Simulation summary

## ferroelectric lithium tantalate
PBE0 results
calculated E_g (direct): 6.21 eV
ρ: 7.46 g cm⁻³
measured: smallest direct gap = 4.9 eV (298 K), density = 7.45 g/cm³ (3m, single crystal)

## CsK₂InP₂ (space group Ibam, no. 72)
HSE results
calculated E_g (direct): 1.40 eV

## TlAuCl4 (space group P4/mcc)
HSE results
calculated E_g (direct): 1.97 eV

## RbNa₂TbCl₆ (space group R3, no. 146)
GGA-PBEsol results
remark: 4f levels left out
calculated E_g (direct): 5.23 eV

## Rb3Mg3H2F7 (space group Pmmm)
r²SCAN+rVV10 results
calculated E_g (direct): 6.48 eV

## Na₄SnW₃O₁₂ (space group Cc, no. 9)
HSE results
calculated E_g (direct): 4.44 eV

## Li₂Si₃B₂O₁₀ (space group C2, no. 5)
PBE0 results
calculated E_g (direct): 8.88 eV
ρ: 2.68 g cm⁻³

## Bi2ScAlO6 (space group R3)
HSE results
calculated E_g (direct): 4.28 eV
ρ: 7.79 g cm⁻³

## strontia (SrO) (space group P6₃/mmc, no. 194)
HSE results
calculated E_g (direct): 5.09 eV
measured: SrO (Fm-3m): smallest direct gap = 5.79 eV (at X, at an unstated temperature, by optical measurements, on a single crystal)

## Sr₄SiI₄ (space group C2/m, no. 12), no spin
r²SCAN+rVV10 results
calculated E_g (direct): 0.70 eV

## PbLu₂F₈ (space group C2/m, no. 12)
HSE results
calculated E_g (direct): 7.47 eV

## Cd₂P₃I (space group C2/c, no. 15)
HSE results
calculated E_g (direct): 2.31 eV
measured: Cd2P3I (Cc): band gap = 1.83 eV

## molybdenum diselenide (MoSe₂) (space group P6₃/mmc, no. 194)
HSE06+D3 results
calculated E_g (direct): 2.01 eV
ρ: 7.47 g cm⁻³
measured: smallest direct gap = 1.55 eV (single crystal, 300 K, A exciton transition energy, exciton binding not added, piezoreflectance), density = 6.9 g/cm³ (2H)

## Ca3TeBr4 (space group P-3m1)
HSE results
calculated E_g (direct): 3.95 eV

## TeO2 (space group P3221)
HSE results
calculated E_g (direct): 3.85 eV
measured: TeO2 (alpha-TeO2 (paratellurite), P41212): smallest direct gap = 3.79 eV (powder, diffuse reflectance spectroscopy)

## WSeBr4 (space group P21)
HSE results
calculated E_g (direct): 2.04 eV

## ordered K₀.₅Na₀.₅SnBr₃ (space group R3, no. 146)
HSE results
calculated E_g (direct): 2.80 eV

## aluminium tantalate (AlTaO₄) (space group I4₁md, no. 109)
r²SCAN results
calculated E_g (direct): 3.22 eV

## Na₂GeSeCl₂ (space group Pmn2₁, no. 31)
HSE results
calculated E_g (direct): 1.06 eV

## SrMn₂Sb₂ (space group P3̄m1, no. 164)
HSE results
calculated E_g (direct): 1.99 eV

## LiMg₂AlS₄ (space group Cmmm, no. 65)
r²SCAN results
calculated E_g (direct): 3.15 eV

## CsSbB₆O₁₂ (space group R3, no. 146)
HSE results
calculated E_g (direct): 6.84 eV

## Tl₂CuScBr₆ (space group Fm3̄m, no. 225)
HSE results
calculated E_g (direct): 3.36 eV

## Sn2BrF3 (space group P213)
HSE results
calculated E_g (direct): 4.10 eV